Simulation summary

r2SCAN+U gives KUO3 (space group Pm-3m) a site magnetic moment (max.) of 0.93 μB, a saturation magnetisation μ_0M_s of 0.00 T and a FM stabilisation energy against the most favourable competing order of -16 meV per magnetic atom. When it is measured, the ordered moment is 0.2 μB (for U, low-temperature neutron powder diffraction).

DFT-r2SCAN gives B2 ScRu (space group Pm-3m) a G-modulus of 57 GPa and a tensile modulus of 153 GPa. In the lab, it shows a Young's modulus of 155 GPa (B2).

DFT-r2SCAN gives Hf2CoIn (space group Fm-3m) a site magnetic moment (max.) of 1.88 μB, a saturation magnetisation μ_0M_s of 0.00 T, an absolute value of the spin polarization at EF of 0.00 % and a FM stabilisation energy against the most favourable competing order of -889 meV per magnetic atom.

HSE06+D3 predicts that Ag2PbTeSe2 (space group Cmc21) has a calculated minimum vertical gap between the valence and conduction bands of 0.07 eV, a ρ_calc of 6.72 g/cm3 and a ΔE vs. competing phases of 218 meV atom⁻¹.

DFT-r2SCAN gives Sr2MnTeO6 (space group P21/c) a magnetization M of 0.0 μB/atom.

strained cells' levels (r2SCAN, without spin-orbit coupling) predicts that In2Te2Se (space group Cc) has a conduction-band deformation potential of 2.3 eV.

PBE0 gives Ba2Hf3O8 (space group C2/m) a magnetization M of 0.0 μB/atom.

DFT-r2SCAN gives Fe8Ir (space group I4/mmm) a ΔEf of -0.1 eV atom⁻¹.